Calculated properties

- zirconium(III) nitride in P6₃/mmc, +1.6% biaxial strain in the (0001) plane, other dimensions held: PET-OMAD-S (machine-learned potential) (remark: without LO-TO splitting) highest optical phonon frequency at Γ 618 cm^-1
- ScNbS4 in P-6m2: PBE+D3(BJ) calculated energy band gap 0.0 eV
- 2H-molybdenum(IV) telluride in P6₃/mmc, +2% biaxial strain in the (0001) plane, other dimensions held: rev-vdW-DF2 (remark: without LO-TO splitting) highest optical phonon frequency at Γ 280 cm^-1 [observed: unstrained MoTe2 (P63/mmc): highest zone-centre phonon = 290 cm⁻¹ (micro-Raman)]
- ordered Sn₀.₅Si₀.₅O₂ in Cmmm, +1.6% uniaxial strain along [100]: CHGNet 0.3.0 (machine-learned potential) strain energy per atom 2.673 meV atom⁻¹, σ_uniaxial (tensile > 0) 5.245 GPa
- ordered In₀.₈Al₀.₂P in Cm: PET-OMAD-S (machine-learned potential) shear modulus (VRH average) 32.24 GPa, E_Hill 83.56 GPa
- Ti3O5 in C2/m, -0.5% biaxial strain in the (100) plane: r2SCAN longest O bond length in the first coordination shell 2.179 angstrom, relative change in the (100) interplanar spacing 0.613 %
- Tl₃Br₂I in P-6m2, -0.5% uniaxial strain along [0001]: PBEsol strain energy per atom 0.072 meV atom⁻¹, σ_uniaxial (tensile > 0) -0.089 GPa
- thallium thiogallate, 2D form: PBEsol lowest q = 0 optical phonon frequency ν_opt (minus sign if imaginary) 46.64 cm^-1
- Pb2TiSnO6 in P4/mmm: PBE (remark: doubtful) directional harmonic mean hole mass ⟨1/m_h*⟩⁻¹ 0.507 m_e
- BaSnO₂ in P4mm: optB88-vdW average volume per atom 19 Å3/atom
- LuGa₂AlS₆ in R3: HSE06@PBE calculated energy band gap 1.9 eV
- magnesium monoxide: CHGNet 0.3.0 (machine-learned potential) bulk modulus B_0 127 GPa [observed: bulk modulus = 159.9 GPa (periclase, single crystal, 298 K, isothermal, ultrasonic interferometry)]